Computed values

We ran DFT-PBEsol on Zr2PI2 [P-3m1] and found that its line resistivity at 8 nm linewidth and 300 K (square cross-section) is 39.6 μΩ-cm.
In the lab, LiF (Fm-3m) shows a highest zone-centre phonon of 305.2 cm⁻¹. When LiF [Fm-3m] is calculated with r2SCAN+rVV10 (remark: without LO-TO splitting), the highest Γ-point phonon frequency is 331 cm-1.